Computed values

When ordered CdSe<sub>0.75</sub>Te<sub>0.25</sub> (Pmm2, #25) is calculated with PET-OMat-S (machine-learned potential), the volume is 31.4 A^3/atom.

When Al<sub>2</sub>TeSe<sub>4</sub> (I4/m, #87) (-1% biaxial strain in the (001) plane) is calculated with r²SCAN, the volume is 26.4 A^3/atom.

When TiCo<sub>2</sub>Ge (Fm-3m, #225) (-1% biaxial strain in the (110) plane) is calculated with r²SCAN, the volume is 12.1 A^3/atom.

When KBa<sub>2</sub>SbO (P4/mmm, #123) is calculated with LDA, the volume is 28.6 A^3/atom.

We ran r²SCAN on Be<sub>4</sub>IrIn (F-43m, #216) and found that its volume is 10.7 A^3/atom.

We ran PET-MAD-S 1.6 (machine-learned potential) on BaMgOPo (P6<sub>3</sub>mc, #186) and found that its volume is 28.1 A^3/atom.

When NaLi<sub>2</sub>As (R3m, #160) is calculated with r²SCAN, the volume is 20.7 A^3/atom.

We ran PET-OMat-S (machine-learned potential) on Na2ZnGeTe4 (I-4) and found that its volume is 35.0 A^3/atom.

When Au<sub>2</sub>SnSTe<sub>2</sub> (P3m1, #156) is calculated with rev-vdW-DF2, the volume is 24.6 A^3/atom.

We ran PET-OMat-S (machine-learned potential) on Zn2SnO4 (I-42m) and found that its volume is 15.1 A^3/atom.

We ran PET-OMat-S (machine-learned potential) on cubic Ti<sub>3</sub>Sb and found that its volume is 17.7 A^3/atom. As measured, it has a volume of 17.76 Å³/atom (diffraction).

We ran optPBE-vdW on In<sub>2</sub>AlGaPAs<sub>3</sub> (Cm, #8) and found that its volume is 26.0 A^3/atom.

We ran vdW-DF3-opt2 on AlCo<sub>6</sub>P<sub>4</sub> (P-6m2, #187) and found that its volume is 11.1 A^3/atom.

When ZnPb<sub>3</sub>S<sub>4</sub> (C2/m, #12) is calculated with PBEsol+U, the volume is 23.1 A^3/atom.

We ran Stillinger-Weber (force field) on ZnTe (F-43m, #216) (at 6 GPa) and found that its volume is 26.0 A^3/atom. As measured, ZnTe (F-43m) at ambient pressure has a volume of 28.22 Å³/atom (diffraction).

We ran PET-OMAD-S (machine-learned potential) on TiRuAuSn (I-4m2, #119) and found that its volume is 16.2 A^3/atom.

When Ba<sub>6</sub>Sr<sub>2</sub>MgCa<sub>3</sub> (Imm2, #44) is calculated with PET-OMAD-S (machine-learned potential), the volume is 48.3 A^3/atom.

When CaTiAu2Ge (I-4m2) is calculated with LDA, the volume is 19.1 A^3/atom.

When rutile GeO<sub>2</sub> (+2% biaxial strain in the (110) plane) is calculated with PET-OMAD-S (machine-learned potential), the volume is 9.7 A^3/atom. Experiment gives unstrained GeO2 (P42/mnm) a volume of 9.26 Å³/atom (diffraction).

We ran optPBE-vdW on AuCu<sub>5</sub>Al<sub>2</sub> (I4/mmm, #139) and found that its volume is 13.6 A^3/atom.

We ran PBEsol+D3(BJ) on CaMgAgAuZn (C222<sub>1</sub>, #20) and found that its volume is 19.7 A^3/atom.

We ran LDA on Au2ZnGeTe4 (I-4) and found that its volume is 28.6 A^3/atom.

When CaSe (P6<sub>3</sub>/mmc, #194) is calculated with PBEsol, the volume is 31.0 A^3/atom.

When ordered AlAs<sub>0.25</sub>Sb<sub>0.75</sub> (P-4m2, #115) is calculated with TM, the volume is 27.3 A^3/atom.